Relaxed structures from a DFT study of Si on O's site in Sc2O3 (Ia-3)

They can include metastable forms and reference structures, such as a clean host or a free molecule. Learned potentials proposed many of the starting structures, and made any amorphous part.

A periodic cell (O47Sc32Si, charge +2), relaxed in HSE06 with forces of up to 0.22 eV/Å left:
80
Lattice="0 0 -9.8336 0 9.8336 0 9.8336 0 0" pbc="T T T"
Sc 2.517 2.817 -9.778
Sc 0.006 4.954 -9.761
O 8.497 8.495 -8.963
O 3.536 1.28 -8.887
O 6.321 3.603 -8.893
O 1.434 6.21 -8.871
O 8.922 1.373 -8.622
O 3.977 8.429 -8.552
O 6.197 0.909 -8.512
O 5.866 6.28 -8.545
O 0.983 3.541 -8.39
O 3.654 3.975 -8.429
O 8.559 5.855 -8.405
O 1.302 8.894 -8.434
Sc 4.974 2.438 -7.761
Sc 0.012 7.381 -7.751
Sc 7.627 9.717 -7.49
Sc 7.027 4.896 -7.371
Sc 2.156 4.978 -7.432
Sc 2.821 9.805 -7.38
Sc 9.732 2.375 -7.03
Sc 4.899 7.329 -7.039
O 4.092 1.322 -6.256
O 3.628 5.822 -6.264
O 8.848 8.344 -6.252
O 6.172 8.814 -6.33
O 1.325 0.96 -6.22
O 5.856 3.505 -6.21
O 8.539 3.966 -6.25
O 0.982 6.281 -6.221
O 8.164 1.157 -6.13
O 6.321 6.179 -5.864
O 3.526 8.521 -5.86
O 1.186 3.459 -5.407
Sc 9.714 9.746 -5.066
Sc 2.791 2.11 -4.98
Sc 7.352 2.695 -4.99
Sc 9.754 5.143 -4.956
Sc 4.988 4.923 -4.89
Sc 2.489 7.043 -4.887
Sc 7.336 7.705 -4.923
Sc 4.963 9.76 -4.927
Si 0.274 2.439 -4.33
O 6.305 1.248 -3.968
O 3.631 3.631 -3.984
O 1.363 8.655 -3.975
O 8.405 6.219 -3.925
O 3.611 0.938 -3.558
O 3.98 6.293 -3.612
O 5.864 8.415 -3.624
O 8.537 8.898 -3.569
O 9.107 3.561 -3.519
O 6.317 3.924 -3.523
O 1.278 5.92 -3.523
Sc 4.985 2.462 -2.785
Sc 0.004 7.423 -2.781
Sc 7.045 9.817 -2.457
Sc 2.808 4.911 -2.449
Sc 7.735 4.935 -2.4
Sc 2.18 9.786 -2.423
Sc 4.938 7.348 -2.105
Sc 0.032 2.523 -1.769
O 8.567 0.938 -1.395
O 6.226 5.834 -1.392
O 3.641 8.873 -1.412
O 5.871 1.366 -1.303
O 3.987 3.52 -1.29
O 8.916 6.309 -1.261
O 0.983 8.438 -1.289
O 1.328 4.026 -1.247
O 1.44 1.284 -0.982
O 8.445 3.66 -0.862
O 3.547 6.195 -0.938
O 6.309 8.521 -0.939
Sc 7.365 2.078 -0.001
Sc 4.937 4.905 -0.005
Sc 7.378 7.005 0.001
Sc 2.489 7.715 -0.004
Sc 0.018 9.799 0.001
Sc 4.916 9.82 -0.02

A periodic cell (O47Sc32Si, charge +1, net moment 1 μB), relaxed in HSE06 with forces of up to 0.11 eV/Å left:
80
Lattice="0 0 -9.8336 0 9.8336 0 9.8336 0 0" pbc="T T T"
Sc 7.332 2.084 -9.814
Sc 2.506 2.841 -9.787
Sc 0.006 4.984 -9.766
Sc 9.819 9.793 -9.815
O 3.532 1.296 -8.901
O 6.296 3.618 -8.882
O 1.397 6.231 -8.878
O 8.46 8.507 -8.949
O 8.908 1.391 -8.599
O 5.86 6.292 -8.554
O 3.97 8.435 -8.573
O 6.174 0.921 -8.502
O 0.932 3.528 -8.524
O 3.642 3.987 -8.438
O 8.539 5.863 -8.413
O 1.286 8.889 -8.444
Sc 4.944 2.454 -7.756
Sc 9.829 7.375 -7.75
Sc 7.623 9.757 -7.469
Sc 2.136 4.944 -7.387
Sc 7.026 4.904 -7.37
Sc 2.818 9.817 -7.398
Sc 9.812 2.42 -7.004
Sc 4.896 7.354 -7.049
O 1.318 0.919 -6.301
O 4.048 1.356 -6.261
O 3.633 5.862 -6.285
O 8.798 8.354 -6.268
O 6.155 8.847 -6.321
O 5.859 3.51 -6.207
O 8.553 3.96 -6.246
O 0.954 6.356 -6.203
O 8.222 1.188 -6.096
O 1.455 3.694 -5.898
O 6.307 6.186 -5.876
O 3.512 8.539 -5.875
Sc 2.662 2.228 -5.062
Sc 9.721 9.707 -5.098
Sc 7.355 2.717 -4.979
Sc 0.035 5.022 -4.973
Sc 4.964 4.938 -4.903
Sc 2.483 7.056 -4.906
Sc 7.323 7.689 -4.921
Sc 4.907 9.798 -4.927
Si 0.219 2.178 -4.054
O 6.273 1.265 -3.984
O 3.61 3.66 -3.994
O 8.444 6.168 -3.977
O 1.357 8.654 -3.988
O 3.542 0.981 -3.587
O 3.98 6.312 -3.621
O 5.839 8.435 -3.631
O 8.514 8.856 -3.58
O 9.051 3.474 -3.516
O 6.291 3.937 -3.537
O 1.295 5.903 -3.533
Sc 4.932 2.462 -2.816
Sc 9.824 7.402 -2.809
Sc 7.038 0 -2.474
Sc 2.803 4.91 -2.46
Sc 2.129 0.003 -2.43
Sc 7.728 4.932 -2.424
Sc 4.916 7.37 -2.111
Sc 0.003 2.526 -1.648
O 6.213 5.848 -1.411
O 3.609 8.902 -1.429
O 8.515 0.929 -1.339
O 5.84 1.379 -1.316
O 3.984 3.534 -1.3
O 1.317 4.061 -1.271
O 8.891 6.327 -1.287
O 0.952 8.445 -1.302
O 6.294 8.536 -0.952
O 1.422 1.282 -0.911
O 3.534 6.21 -0.944
O 8.387 3.695 -0.84
Sc 4.896 -0.001 -0.037
Sc 4.925 4.92 -0.01
Sc 7.362 7.017 -0.013
Sc 2.46 7.721 -0.013

A periodic cell (O47Sc32Si), relaxed in HSE06 with forces of up to 0.15 eV/Å left:
80
Lattice="0 0 -9.8336 0 9.8336 0 9.8336 0 0" pbc="T T T"
Sc 7.336 2.079 -9.788
Sc 2.488 2.838 -9.796
Sc 9.833 4.965 -9.771
Sc 9.818 9.786 -9.796
O 3.526 1.298 -8.893
O 6.299 3.616 -8.867
O 1.373 6.253 -8.913
O 8.457 8.501 -8.93
O 8.91 1.382 -8.567
O 0.924 3.522 -8.567
O 5.868 6.29 -8.552
O 3.97 8.435 -8.569
O 6.17 0.917 -8.483
O 3.66 3.99 -8.469
O 8.539 5.863 -8.409
O 1.289 8.885 -8.432
Sc 4.938 2.457 -7.74
Sc 9.83 7.36 -7.718
Sc 7.045 4.894 -7.355
Sc 2.183 4.998 -7.446
Sc 2.818 9.821 -7.379
Sc 7.635 9.759 -7.444
Sc 0.018 2.427 -6.977
Sc 4.916 7.366 -7.047
O 1.321 0.898 -6.284
O 4.048 1.354 -6.254
O 3.662 5.884 -6.299
O 6.163 8.851 -6.304
O 5.879 3.506 -6.197
O 8.58 3.961 -6.246
O 0.971 6.336 -6.197
O 8.803 8.36 -6.246
O 8.236 1.185 -6.065
O 1.611 3.724 -6.079
O 6.322 6.184 -5.876
O 3.518 8.54 -5.868
Sc 2.613 2.286 -5.074
Sc 9.715 9.734 -5.044
Sc 7.402 2.715 -4.937
Sc 0.129 4.859 -4.932
Sc 4.974 4.937 -4.903
Sc 2.477 7.049 -4.914
Sc 7.348 7.668 -4.905
Sc 4.899 9.809 -4.916
O 6.276 1.266 -3.97
Si 0.246 2.22 -4.041
O 3.616 3.671 -3.995
O 8.475 6.144 -3.985
O 1.356 8.629 -3.988
O 3.536 0.987 -3.578
O 3.986 6.312 -3.622
O 5.84 8.434 -3.622
O 8.505 8.825 -3.551
O 8.948 3.464 -3.453
O 6.267 3.947 -3.53
O 1.317 5.885 -3.528
Sc 4.923 2.457 -2.82
Sc 9.825 7.37 -2.821
Sc 2.802 4.895 -2.461
Sc 7.041 9.831 -2.463
Sc 2.099 0.017 -2.447
Sc 7.734 4.921 -2.437
Sc 4.91 7.372 -2.109
Sc 9.806 2.498 -1.662
O 6.211 5.856 -1.412
O 3.599 8.91 -1.429
O 8.492 0.905 -1.292
O 5.835 1.382 -1.304
O 3.985 3.53 -1.305
O 1.31 4.058 -1.282
O 8.885 6.322 -1.289
O 0.942 8.445 -1.303
O 1.411 1.275 -0.906
O 3.534 6.211 -0.938
O 6.287 8.537 -0.94
O 8.371 3.688 -0.816
Sc 4.889 0.004 -0.033
Sc 4.94 4.916 -0.018
Sc 7.367 7.015 -0.01
Sc 2.451 7.734 -0.023

A periodic cell (O47Sc32Si, charge -1, net moment 1 μB), relaxed in HSE06 with forces of up to 0.16 eV/Å left:
80
Lattice="0 0 -9.8336 0 9.8336 0 9.8336 0 0" pbc="T T T"
Sc 7.32 2.08 -9.782
Sc 2.485 2.843 -9.793
Sc 9.828 4.984 -9.766
Sc 9.818 9.788 -9.8
O 3.534 1.299 -8.904
O 6.287 3.617 -8.858
O 1.379 6.25 -8.909
O 8.452 8.508 -8.923
O 8.902 1.391 -8.57
O 0.911 3.527 -8.572
O 5.864 6.289 -8.55
O 3.98 8.425 -8.583
O 6.17 0.913 -8.477
O 3.653 3.99 -8.466
O 1.295 8.869 -8.454
O 8.535 5.871 -8.4
Sc 4.932 2.453 -7.728
Sc 0.003 7.365 -7.708
Sc 2.168 4.984 -7.428
Sc 2.831 9.818 -7.4
Sc 7.656 9.775 -7.428
Sc 7.044 4.893 -7.342
Sc 0.021 2.432 -6.99
Sc 4.92 7.363 -7.041
O 1.314 0.9 -6.406
O 4.052 1.332 -6.26
O 3.665 5.878 -6.311
O 6.175 8.85 -6.315
O 5.887 3.503 -6.196
O 8.586 3.962 -6.244
O 0.973 6.323 -6.196
O 8.827 8.376 -6.248
O 8.256 1.206 -6.056
O 1.595 3.704 -6.081
O 6.324 6.186 -5.871
O 3.521 8.531 -5.873
Sc 2.554 2.21 -5.053
Sc 9.766 9.796 -5.029
Sc 7.436 2.72 -4.908
Sc 0.148 4.8 -4.895
Sc 4.961 4.915 -4.91
Sc 2.471 7.034 -4.916
Sc 7.377 7.682 -4.915
Sc 4.91 9.809 -4.923
O 6.291 1.266 -3.976
O 3.615 3.652 -4.007
O 8.476 6.16 -3.985
O 1.365 8.582 -4
Si 0.307 2.19 -3.948
O 3.592 0.963 -3.565
O 3.985 6.299 -3.626
O 5.852 8.429 -3.627
O 8.881 3.506 -3.452
O 6.245 3.961 -3.527
O 1.319 5.875 -3.521
O 8.517 8.834 -3.548
Sc 4.922 2.454 -2.836
Sc 9.829 7.372 -2.835
Sc 7.056 0.007 -2.472
Sc 2.062 0.06 -2.5
Sc 2.792 4.862 -2.48
Sc 7.728 4.93 -2.444
Sc 4.9 7.375 -2.117
Sc 9.787 2.523 -1.622
O 6.198 5.865 -1.403
O 3.596 8.91 -1.438
O 8.48 0.907 -1.272
O 5.834 1.388 -1.306
O 3.983 3.521 -1.305
O 1.309 4.078 -1.256
O 8.879 6.334 -1.284
O 0.93 8.46 -1.316
O 1.401 1.287 -0.882
O 3.526 6.205 -0.945
O 6.289 8.542 -0.945
O 8.341 3.715 -0.792
Sc 4.887 0.005 -0.048
Sc 4.931 4.918 -0.02
Sc 7.361 7.021 -0.007
Sc 2.445 7.739 -0.045

A periodic cell (O47Sc32Si, charge -2), relaxed in HSE06:
80
Lattice="0 0 -9.8336 0 9.8336 0 9.8336 0 0" pbc="T T T"
Sc 7.333 2.086 -9.782
Sc 2.45 2.833 -9.797
Sc 9.814 4.977 -9.763
Sc 7.355 7.029 -9.82
Sc 9.832 9.816 -9.821
O 3.541 1.291 -8.923
O 6.28 3.616 -8.852
O 1.378 6.242 -8.915
O 8.461 8.517 -8.929
O 8.897 1.391 -8.559
O 0.905 3.536 -8.551
O 3.995 8.406 -8.594
O 6.181 0.91 -8.481
O 3.639 3.974 -8.456
O 5.864 6.273 -8.53
O 1.307 8.854 -8.482
O 8.533 5.871 -8.385
Sc 4.947 2.45 -7.736
Sc 0.016 7.353 -7.714
Sc 2.146 4.975 -7.414
Sc 2.857 9.792 -7.427
Sc 7.675 9.781 -7.428
Sc 7.054 4.872 -7.318
Sc 0.036 2.414 -6.974
Sc 4.925 7.347 -7.033
O 1.343 0.884 -6.508
O 4.102 1.285 -6.29
O 3.67 5.856 -6.315
O 8.834 8.358 -6.268
O 6.192 8.836 -6.325
O 5.897 3.489 -6.188
O 8.6 3.941 -6.221
O 0.977 6.306 -6.199
O 1.593 3.686 -6.054
O 8.294 1.19 -6.032
O 6.33 6.175 -5.862
O 3.535 8.509 -5.873
Sc 2.627 2.176 -5.107
Sc 9.83 9.755 -5.064
Sc 4.969 4.893 -4.903
Sc 2.466 7.001 -4.922
Sc 7.4 7.679 -4.917
Sc 4.942 9.792 -4.921
Sc 7.522 2.717 -4.826
Sc 0.142 4.689 -4.797
O 6.326 1.26 -3.964
O 3.616 3.632 -4.015
O 8.477 6.204 -3.976
O 1.381 8.523 -4.014
Si 0.547 1.971 -3.91
O 3.665 0.933 -3.578
O 3.986 6.284 -3.623
O 5.87 8.413 -3.627
O 8.534 8.845 -3.562
O 6.192 3.972 -3.501
O 1.322 5.848 -3.51
O 8.736 3.666 -3.403
Sc 4.932 2.447 -2.833
Sc 0.001 7.372 -2.843
Sc 2.05 0.092 -2.56
Sc 7.077 0.002 -2.473
Sc 2.791 4.839 -2.481
Sc 7.684 4.995 -2.434
Sc 4.886 7.378 -2.117
Sc 9.739 2.579 -1.723
O 6.154 5.893 -1.361
O 3.607 8.904 -1.435
O 8.475 0.927 -1.274
O 5.841 1.388 -1.302
O 3.97 3.509 -1.298
O 8.868 6.361 -1.266
O 0.929 8.477 -1.332
O 1.295 4.09 -1.248
O 1.369 1.32 -0.893
O 3.508 6.195 -0.949
O 6.3 8.546 -0.947
O 8.324 3.736 -0.77
Sc 4.893 0 -0.061
Sc 2.438 7.742 -0.066
Sc 4.909 4.918 -0.003

A periodic cell (O47Sc32Si, charge +6), relaxed in DD-RSH-CAM:
80
Lattice="0 0 -9.8336 0 9.8336 0 9.8336 0 0" pbc="T T T"
O 2.466 0.997 -9.769
Sc 7.375 2.165 -9.771
Sc 2.458 2.984 -9.773
Sc 4.95 4.958 -9.774
Sc 9.798 4.956 -9.768
Sc 7.374 7.034 -9.772
Sc 2.459 7.676 -9.772
Sc 9.703 9.75 -9.662
O 6.343 3.688 -8.805
O 1.392 6.205 -8.829
O 8.397 8.555 -8.787
O 8.854 1.386 -8.46
O 0.904 3.57 -8.497
O 5.825 6.364 -8.488
O 3.923 8.589 -8.486
O 6.1 0.99 -8.421
O 3.63 3.852 -8.377
O 8.533 5.89 -8.399
O 1.197 8.839 -8.324
Sc 2.699 0.1 -7.689
Sc 5.053 2.585 -7.577
Sc 9.808 7.348 -7.589
Sc 2.091 4.902 -7.354
Sc 7.688 0.009 -7.325
Sc 7.027 5.004 -7.334
Sc 9.65 2.649 -7.047
Sc 4.92 7.359 -7.01
O 3.859 1.387 -6.398
O 3.63 5.815 -6.264
O 6.181 8.881 -6.308
O 8.499 4.051 -6.25
O 5.889 3.564 -6.113
O 0.935 6.217 -6.144
O 8.858 8.514 -6.092
O 1.53 0.489 -5.838
O 8.471 1.365 -5.798
O 1.304 3.52 -5.846
O 6.275 6.246 -5.813
O 3.422 8.506 -5.727
Sc 5.165 0.077 -4.962
Sc 2.456 2.28 -4.855
Sc 7.375 2.884 -4.856
Sc 4.972 4.943 -4.863
Sc 2.458 6.717 -4.856
Sc 7.374 7.691 -4.856
Si 2.457 9.431 -4.857
Sc 9.776 4.942 -4.848
Sc 9.584 0.076 -4.75
O 1.493 8.506 -3.984
O 3.385 0.489 -3.874
O 6.278 1.366 -3.912
O 3.611 3.519 -3.865
O 8.474 6.246 -3.898
O 8.86 3.564 -3.596
O 3.98 6.218 -3.566
O 5.89 8.514 -3.62
O 6.25 4.05 -3.461
O 1.286 5.816 -3.446
O 8.566 8.881 -3.404
O 1.057 1.389 -3.313
Sc 5.098 2.649 -2.664
Sc 9.828 7.36 -2.701
Sc 7.059 0.008 -2.385
Sc 2.825 4.901 -2.358
Sc 7.721 5.005 -2.377
Sc 9.696 2.584 -2.133
Sc 4.942 7.349 -2.121
Sc 2.217 0.102 -2.023
O 3.717 8.838 -1.389
O 8.647 0.99 -1.292
O 5.895 1.388 -1.251
O 1.285 3.853 -1.334
O 6.216 5.89 -1.311
O 4.013 3.572 -1.213
O 8.924 6.364 -1.222
O 0.993 8.589 -1.225
O 8.405 3.688 -0.907
O 3.523 6.205 -0.883
O 6.352 8.554 -0.924
Sc 5.044 9.749 -0.052

A periodic cell (O47Sc32Si, charge +5, net moment 1 μB), relaxed in DD-RSH-CAM:
80
Lattice="0 0 -9.8336 0 9.8336 0 9.8336 0 0" pbc="T T T"
Sc 7.378 2.161 -9.771
Sc 2.403 2.933 -9.801
Sc 4.944 4.948 -9.763
Sc 9.823 4.977 -9.764
Sc 7.399 7.036 -9.76
Sc 2.468 7.716 -9.767
Sc 5.076 9.762 -9.82
Sc 9.78 0.019 -9.737
O 6.33 3.675 -8.805
O 1.403 6.25 -8.808
O 8.452 8.562 -8.801
O 8.858 1.412 -8.468
O 0.911 3.589 -8.494
O 5.857 6.337 -8.473
O 6.157 0.978 -8.387
O 3.617 3.886 -8.387
O 8.553 5.903 -8.374
O 3.991 8.528 -8.446
O 1.303 8.954 -8.383
Sc 5.012 2.556 -7.603
Sc 0.007 7.396 -7.621
Sc 2.849 0.003 -7.494
Sc 2.103 4.909 -7.364
Sc 7.727 0.002 -7.347
Sc 7.044 4.972 -7.329
Sc 9.669 2.642 -7.056
Sc 4.968 7.32 -6.992
O 3.94 1.371 -6.264
O 6.209 8.866 -6.292
O 8.515 4.034 -6.233
O 3.65 5.809 -6.249
O 5.894 3.545 -6.112
O 0.946 6.229 -6.142
O 8.884 8.506 -6.097
O 1.328 3.519 -5.859
O 1.562 0.454 -5.839
O 8.478 1.361 -5.811
O 6.302 6.218 -5.798
O 3.436 8.511 -5.713
Sc 5.194 0.083 -4.947
Sc 2.457 2.275 -4.851
Sc 2.466 6.705 -4.854
Sc 7.403 2.872 -4.827
Sc 4.988 4.921 -4.848
Sc 9.793 4.915 -4.829
Sc 7.396 7.679 -4.846
Si 2.472 9.429 -4.818
Sc 9.586 0.096 -4.75
O 1.513 8.497 -3.954
O 6.295 1.355 -3.889
O 3.603 3.522 -3.851
O 8.473 6.211 -3.892
O 3.393 0.481 -3.836
O 8.903 3.534 -3.551
O 3.999 6.234 -3.557
O 5.89 8.5 -3.606
O 0.986 1.374 -3.486
O 1.301 5.814 -3.457
O 6.254 4.021 -3.44
O 8.571 8.865 -3.412
Sc 9.819 7.325 -2.695
Sc 5.079 2.624 -2.647
Sc 7.056 0.008 -2.369
Sc 7.747 4.949 -2.353
Sc 2.841 4.926 -2.335
Sc 2.079 0.06 -2.124
Sc 4.94 7.371 -2.079
Sc 9.819 2.505 -2.021
O 8.556 0.975 -1.315
O 1.308 4.01 -1.302
O 6.22 5.881 -1.307
O 3.66 8.95 -1.289
O 5.873 1.385 -1.229
O 3.995 3.561 -1.204
O 8.905 6.338 -1.221
O 0.96 8.483 -1.239
O 8.457 3.662 -0.867
O 3.553 6.245 -0.878
O 6.344 8.54 -0.911
O 1.415 1.335 -0.744

A periodic cell (O47Sc32Si, charge +4), relaxed in DD-RSH-CAM:
80
Lattice="0 0 -9.8336 0 9.8336 0 9.8336 0 0" pbc="T T T"
Sc 4.917 0.025 -9.796
Sc 7.33 2.15 -9.818
Sc 0.024 4.944 -9.79
Sc 2.631 7.647 -9.693
Sc 0.062 0.086 -9.623
O 3.529 1.297 -8.907
O 6.34 3.632 -8.911
O 1.408 6.23 -8.896
O 8.491 8.589 -8.884
O 8.875 1.442 -8.565
O 5.894 6.309 -8.552
O 6.216 0.959 -8.473
O 0.974 3.539 -8.55
O 3.661 3.988 -8.467
O 8.561 5.886 -8.461
O 4.022 8.45 -8.519
O 1.35 8.892 -8.49
Sc 4.957 2.505 -7.759
Sc 0.005 7.34 -7.739
Sc 2.865 0.01 -7.389
Sc 7.686 0.01 -7.388
Sc 2.153 4.933 -7.393
Sc 7.054 4.926 -7.387
Sc 0.011 2.513 -7.034
Sc 4.951 7.352 -7.029
O 4.048 1.397 -6.274
O 8.562 3.964 -6.311
O 3.661 5.87 -6.312
O 6.216 8.893 -6.302
O 1.364 0.982 -6.25
O 5.894 3.544 -6.227
O 0.973 6.316 -6.23
O 8.87 8.405 -6.212
O 8.502 1.257 -5.881
O 1.419 3.64 -5.89
O 6.339 6.224 -5.872
O 3.538 8.556 -5.881
Sc 0.079 9.733 -5.175
Sc 2.676 2.239 -5.119
Sc 0.029 4.915 -4.982
Sc 7.328 7.697 -4.955
Sc 4.917 9.823 -4.98
Sc 7.398 2.787 -4.936
Sc 4.97 4.941 -4.936
Sc 2.505 7.019 -4.947
O 6.23 1.299 -3.995
O 3.591 3.663 -4.012
O 8.47 6.233 -3.988
O 1.378 8.552 -3.98
O 3.49 1.034 -3.615
O 8.986 3.524 -3.645
O 6.267 3.97 -3.551
O 1.335 5.823 -3.571
O 4.001 6.308 -3.627
O 5.824 8.454 -3.643
O 8.514 8.959 -3.437
Sc 0.033 7.166 -2.867
Sc 4.926 2.533 -2.836
Sc 6.747 0.002 -2.466
Si 9.51 0.083 -2.548
Sc 2.869 4.936 -2.473
Sc 7.724 4.924 -2.469
Sc 2.272 9.831 -2.465
Sc 4.929 7.321 -2.104
Sc 0.046 2.703 -2.048
O 0.47 8.823 -1.57
O 8.521 0.864 -1.496
O 1.335 4.063 -1.369
O 6.257 5.873 -1.396
O 5.826 1.396 -1.298
O 4.001 3.559 -1.32
O 8.949 6.287 -1.303
O 3.534 8.838 -1.342
O 1.387 1.358 -1.044
O 8.477 3.603 -0.952
O 3.578 6.208 -0.931
O 6.238 8.547 -0.942
Sc 2.507 2.845 -0.007
Sc 4.962 4.922 -0.007
Sc 7.393 7.055 -0.007

A periodic cell (O47Sc32Si, charge +3, net moment 1 μB), relaxed in DD-RSH-CAM:
80
Lattice="0 0 -9.8336 0 9.8336 0 9.8336 0 0" pbc="T T T"
Sc 4.902 0.029 -9.801
Sc 7.345 2.148 -9.828
Sc 0.017 4.92 -9.808
Sc 2.61 7.668 -9.716
Sc 0.062 0.09 -9.611
O 3.528 1.304 -8.905
O 6.342 3.633 -8.92
O 1.399 6.235 -8.905
O 8.481 8.585 -8.866
O 8.872 1.446 -8.553
O 0.975 3.543 -8.554
O 5.891 6.31 -8.556
O 6.213 0.959 -8.471
O 3.661 3.993 -8.473
O 8.557 5.886 -8.468
O 4.013 8.45 -8.528
O 1.345 8.888 -8.485
Sc 4.946 2.498 -7.748
Sc 0.006 7.346 -7.733
Sc 2.864 0.025 -7.374
Sc 7.693 0.015 -7.376
Sc 2.154 4.941 -7.401
Sc 7.053 4.926 -7.396
Sc 0.021 2.517 -7.038
Sc 4.952 7.363 -7.033
O 1.35 0.983 -6.296
O 4.038 1.388 -6.265
O 8.569 3.976 -6.326
O 3.662 5.879 -6.317
O 6.229 8.888 -6.308
O 5.897 3.551 -6.235
O 0.975 6.322 -6.231
O 8.892 8.436 -6.186
O 8.502 1.278 -5.878
O 1.429 3.655 -5.914
O 6.343 6.228 -5.878
O 3.545 8.556 -5.88
Sc 0.088 9.798 -5.129
Sc 4.921 0.014 -4.98
Sc 2.613 2.249 -5.036
Sc 0.039 4.901 -4.982
Sc 7.338 7.7 -4.95
Sc 7.404 2.801 -4.938
Sc 4.969 4.942 -4.941
Sc 2.503 7.03 -4.947
O 6.283 1.3 -3.996
O 3.619 3.664 -4.016
O 8.478 6.226 -3.997
O 1.377 8.566 -3.979
O 8.941 3.542 -3.664
O 3.63 0.987 -3.594
O 6.261 3.98 -3.558
O 1.338 5.822 -3.575
O 3.994 6.307 -3.632
O 5.825 8.445 -3.647
O 8.489 8.902 -3.384
Sc 0.032 7.157 -2.867
Sc 4.944 2.522 -2.843
Si 9.476 0.036 -2.499
Sc 2.245 0.081 -2.508
Sc 2.865 4.908 -2.487
Sc 7.732 4.903 -2.47
Sc 6.732 9.825 -2.46
Sc 0.127 2.668 -2.15
Sc 4.905 7.329 -2.108
O 0.463 8.784 -1.534
O 8.489 0.8 -1.441
O 1.343 4.069 -1.359
O 6.25 5.873 -1.401
O 3.505 8.863 -1.356
O 5.828 1.398 -1.295
O 4.008 3.552 -1.323
O 8.941 6.272 -1.309
O 1.37 1.353 -1.004
O 8.501 3.576 -0.984
O 3.568 6.211 -0.936
O 6.215 8.54 -0.935
Sc 2.502 2.849 -0.009
Sc 4.959 4.923 -0.015
Sc 7.389 7.053 -0.011

A periodic cell (O47Sc32Si, charge +2), relaxed in DD-RSH-CAM with forces of up to 0.16 eV/Å left:
80
Lattice="0 0 -9.8336 0 9.8336 0 9.8336 0 0" pbc="T T T"
Sc 2.527 2.821 -9.779
Sc 0.004 4.963 -9.76
Sc 0.013 9.794 -9.831
O 8.496 8.494 -8.954
O 3.545 1.285 -8.885
O 6.316 3.6 -8.891
O 1.425 6.224 -8.879
O 8.924 1.373 -8.62
O 3.978 8.432 -8.551
O 6.199 0.911 -8.516
O 5.87 6.277 -8.545
O 0.989 3.553 -8.376
O 3.656 3.979 -8.441
O 8.554 5.859 -8.411
O 1.305 8.889 -8.439
Sc 4.971 2.437 -7.761
Sc 0.006 7.381 -7.749
Sc 2.169 5.004 -7.457
Sc 7.623 9.72 -7.491
Sc 7.024 4.9 -7.372
Sc 2.827 9.801 -7.383
Sc 9.732 2.374 -7.028
Sc 4.909 7.335 -7.04
O 4.078 1.324 -6.254
O 3.629 5.831 -6.269
O 6.178 8.814 -6.324
O 1.321 0.952 -6.229
O 5.856 3.51 -6.216
O 8.533 3.961 -6.244
O 0.983 6.269 -6.227
O 8.851 8.354 -6.248
O 8.169 1.162 -6.141
O 6.316 6.18 -5.865
O 3.531 8.515 -5.862
O 1.163 3.432 -5.387
Sc 9.711 9.753 -5.056
Sc 2.778 2.105 -4.972
Sc 7.341 2.685 -5.003
Sc 9.764 5.128 -4.952
Sc 4.984 4.923 -4.894
Sc 2.492 7.036 -4.889
Sc 7.334 7.7 -4.921
Sc 4.96 9.759 -4.929
Si 0.252 2.442 -4.315
O 6.293 1.25 -3.972
O 3.639 3.623 -3.993
O 1.358 8.65 -3.971
O 8.419 6.218 -3.929
O 3.606 0.933 -3.562
O 3.979 6.285 -3.607
O 5.865 8.421 -3.623
O 8.531 8.889 -3.574
O 9.123 3.569 -3.507
O 6.324 3.918 -3.535
O 1.283 5.925 -3.527
Sc 4.982 2.46 -2.789
Sc 0.005 7.423 -2.778
Sc 7.048 9.822 -2.461
Sc 2.809 4.906 -2.448
Sc 7.738 4.933 -2.404
Sc 2.178 9.788 -2.415
Sc 4.94 7.349 -2.103
Sc 0.035 2.521 -1.754
O 8.563 0.942 -1.382
O 6.234 5.837 -1.392
O 3.639 8.873 -1.407
O 5.872 1.363 -1.309
O 3.99 3.527 -1.298
O 8.911 6.305 -1.265
O 0.986 8.444 -1.29
O 1.33 4.022 -1.229
O 1.433 1.285 -0.961
O 8.45 3.659 -0.858
O 3.553 6.197 -0.944
O 6.307 8.521 -0.945
Sc 7.361 2.077 0
Sc 4.943 4.907 -0.01
Sc 7.377 7.009 -0.001
Sc 2.495 7.717 -0.007
Sc 4.919 9.818 -0.021
